[HSE03] β-Zn2V2O7 (C2/m): calculated direct band gap = 3.645 eV
[HSE06@PBE] InAlO₃ (R3c), uniaxial strain ε = -0.75% along [11̄00]: calculated direct band gap = 4.051 eV
[HSE06 hybrid DFT] orthorhombic perovskite barium titanium oxide, uniaxial strain ε = -1.5% along [001]: calculated direct band gap = 3.740 eV [observed: unstrained BaTiO3 (tetragonal, P4mm): smallest direct gap 3.13 eV (single crystal, 298 K, from k^2 extrapolation, optical absorption edge)]
[GW (G0W0@LDA)] tetragonal hafnium dioxide, -3% isotropic strain within the (001) plane: calculated direct band gap = 6.608 eV [observed: unstrained HfO2 (monoclinic, P21/c): smallest direct gap 5.61 eV (powder, 300 K, diffuse reflectance)]
[GLLB-SC] MgZn₃O₄ (Amm2), -3% strain along the [010] axis, no transverse cell relaxation: calculated direct band gap = 3.238 eV [observed: Mg0.25Zn0.75O (alloy, wurtzite, P63mc): band gap 3.8 eV (film, 300 K, optical absorption)]
[DFT (PBEsol)] scandium(III) oxide (R3̄c), uniaxial strain ε = +2% along [0001]: calculated direct band gap = 4.230 eV [observed: unstrained Sc2O3 (cubic, Ia-3): band gap 6.0 eV]
[HSE06 hybrid DFT] 2H-tungsten(IV) selenide (P6₃/mmc), -1% isotropic strain within the (0001) plane (remark: doubtful: the step to a band edge, which was taken from another method's bands, may not hold here): calculated direct band gap = 2.316 eV [observed: unstrained WSe2 (P63/mmc): smallest direct gap 1.69 eV (0 K, reflectance of the A exciton)]
[PBE+D2] 3R-molybdenum(IV) sulfide (R3m), -1% isotropic strain within the (0001) plane: calculated direct band gap = 1.890 eV
[DFT (PBEsol)] Ba₄PbSn₅O₁₅ (P4/mmm): calculated direct band gap = 1.404 eV
[HSE06@PBE] GeSi4C5 (P3m1): calculated direct band gap = 4.093 eV
[DFT-LDA] GaB3N4 (Imm2), at 3 GPa: calculated direct band gap = 1.971 eV
[GW (G0W0@PBE)] antimony(III) fluoride (Fm3̄m): calculated direct band gap = 4.903 eV
[HSE06@PBE] Ga₃Al₂P₅ (Cm), uniaxial strain ε = -2% along [100]: calculated direct band gap = 2.877 eV
[DFT (PBEsol)] titania (Fm3̄m), at the lattice parameters of ZrO₂: calculated direct band gap = 1.474 eV [observed: unstrained TiO2 (anatase, I41/amd): smallest direct gap 3.5 eV]
[DFT (PBE)] KScSn₂O₆ (Pmm2): calculated direct band gap = 1.466 eV
[rev-vdW-DF2] Ge₂SbAsTe₅ (P3m1), +0.5% isotropic strain within the (0001) plane: calculated direct band gap = 0.276 eV
[DFT (PBE)] defect chalcopyrite mercury selenogallate, uniaxial strain ε = +1.5% along [001]: calculated direct band gap = 1.046 eV [observed: unstrained HgGa2Se4 (thiogallate, I-4): smallest direct gap 1.95 eV (300 K, optical)]
[HSE06@PBE] BaPbZr₂O₆ (P4/mmm), -0.5% isotropic strain within the (001) plane: calculated direct band gap = 4.898 eV
[DFT (PBE)] MgCdCr₄Se₈ (F4̄3m), AFM, alternating (001) planes: calculated direct band gap = 0.969 eV
[mBJ] Mg₂SnSiO₆ (R3), at the lattice parameters of Mg₂GeSiO₆: calculated direct band gap = 5.922 eV
[PBEsol0] Sn2Ge2STe3 (Cm), +1% biaxial strain in the (010) plane: calculated direct band gap = 1.406 eV
[HSE06@PBE] octalithium plumbate (R3̄), -3% isotropic strain within the (112̄0) plane: calculated direct band gap = 4.412 eV
[DFT (PBE)] wurtzite CdSe (P63mc): calculated direct band gap = 0.657 eV [observed: band gap 1.74 eV (300 K)]
[HSE06 hybrid DFT] Ce₂ZrO₆ (P3̄m1), +1.6% biaxial strain parallel to (0001), zero out-of-plane strain: calculated direct band gap = 3.178 eV
[HSE06@PBE] RbLiMgF4 (P4/mmm), at 2 GPa: calculated direct band gap = 8.002 eV
[HSEsol] Ta2Mo2O11 (R-3m): calculated direct band gap = 3.930 eV
[LDA (VWN)] O1-nickel(IV) oxide (P3̄m1), -1.5% isotropic strain within the (0001) plane: calculated direct band gap = 0.980 eV
[r2SCAN meta-GGA] ScBN₂ (P3m1): calculated direct band gap = 2.794 eV
[HSE06@PBE] InPS₂Te₂ (C2), -1% isotropic strain within the (001) plane: calculated direct band gap = 1.031 eV
[HSE06 hybrid DFT] Bi2Sc2SeTe5, sheet: calculated direct band gap = 1.851 eV
[HSE06@PBE] HfSnS₄, atomically thin sheet: calculated direct band gap = 1.851 eV
[LAK] InAlN₂ (I4̄2d): calculated direct band gap = 2.175 eV [observed: Al0.5In0.5N (alloy, wurtzite, P63mc): optical gap 2.56 eV (film, sputtered on sapphire, degenerate n-type 10^20-10^21 cm-3, Burstein-Moss shifted)]